DFT results

Q: What does r2SCAN meta-GGA give for orthorhombic AlGa2InSb4 (space group Pmm2, #25) (ε_biax = -1.6% in the (001) plane)?
A: The theoretical direct gap Eg,dir is 0.603 eV.

Q: What does HSE06 hybrid DFT give for tetragonal In2PAs (space group P-4m2, #115) (uniaxial strain ∥ [001]: +4.5%)?
A: The theoretical direct gap Eg,dir is 0.711 eV.

Q: What does HSE06@PBE give for tetragonal SnSi2C3 (space group I-4m2, #119) (ε_biax = -1.2% in the (001) plane)?
A: The theoretical direct gap Eg,dir is 2.658 eV.

Q: What does HSE03 give for monoclinic PtHfS2Se2 (space group P2/m, #10) (shear strain of +1.12% between the [001] and [010] directions)?
A: The theoretical direct gap Eg,dir is 1.358 eV.

Q: What does DFT-LDA give for K2NiF4-type ZrSr2O4?
A: The theoretical direct gap Eg,dir is 3.184 eV.

Task: estimate the HSE06 hybrid DFT result for GeSi7 (space group P-43m).
Answer: theoretical direct gap Eg,dir 1.126 eV

Task: estimate the DFT (PBEsol) result for a 2D slab of SnTiHf2S8 (uniaxial ΔL/L0 = +0.5% along the in-plane direction orthogonal to a shortest lattice vector).
Answer: theoretical direct gap Eg,dir 0.878 eV

Q: What does HSE06 hybrid DFT give for ilmenite-type manganese titanate (ε_biax = -1.5% in the (0001) plane)?
A: The theoretical direct gap Eg,dir is 3.074 eV and the largest on-site spin moment is 4.478 μ_B.
In experiments on unstrained MnTiO3 (trigonal, R-3), the ordered moment is 4.55 μB (for Mn, 4.2 K).

Q: What does TASK give for tetragonal MgKSb (space group P4/nmm, #129) (ε_biax = -1% in the (001) plane)?
A: The theoretical direct gap Eg,dir is 2.823 eV.

Q: What does HSE06@PBE give for wurtzite zinc selenide (uniaxial strain ∥ [0001]: +1.6%)?
A: The theoretical direct gap Eg,dir is 2.052 eV.
In the lab, unstrained ZnSe (wurtzite, P63mc) shows a band gap of 2.8 eV (0 K, direct).

Q: What does DFT (PBEsol) give for rhombohedral Ga2InScO6 (space group R3, #146) (ε_biax = +0.8% in the (0001) plane)?
A: The theoretical direct gap Eg,dir is 2.498 eV.

Q: What does PBE0 give for Si3Ge2Sn (space group Imm2) (-2.4% uniaxial strain along [100]) (remark: doubtful: the step to a band edge, which was taken from another method's bands, may not hold here)?
A: The theoretical direct gap Eg,dir is 1.518 eV.

Task: estimate the GW (G0W0@PBEsol) result for PbFCl (space group F-43m).
Answer: theoretical direct gap Eg,dir 5.757 eV
In the lab, PbFCl (P4/nmm) shows a band gap of 5.2 eV (single crystal, reflection spectroscopy).

Task: estimate the B3PW91 result for K2Te (space group Fm-3m).
Answer: theoretical direct gap Eg,dir 3.703 eV

Task: estimate the HSE06@PBE result for orthorhombic SrH4O3 (space group Pmc21, #26).
Answer: theoretical direct gap Eg,dir 6.279 eV

Q: What does PBE+D3 give for tetragonal Al2BiLaO6 (space group P42/mcm, #132) (external pressure of 4 GPa)?
A: The theoretical direct gap Eg,dir is 3.096 eV.